Calculations on NdTe (Fm-3m) with the Hubbard-I limit (on PBEsol, with multiplets scaled to measurement) yield a f-ion valence in the Hubbard-I approximation of 3 and a valence-band-to-f charge-transfer energy in the Hubbard-I approximation of 1.0 eV.
Calculations on KPrS2 (R-3m) with the Hubbard-I limit (on PBEsol, with multiplets scaled to measurement) yield a f-ion valence in the Hubbard-I approximation of 3 and a valence-band-to-f charge-transfer energy in the Hubbard-I approximation of 4.1 eV.
Calculations on monoclinic Nd2O2(SO4) (C2/c, no. 15) with the Hubbard-I limit (on PBEsol, with multiplets scaled to measurement) yield a f-ion valence in the Hubbard-I approximation of 3 and a valence-band-to-f charge-transfer energy in the Hubbard-I approximation of 5.6 eV.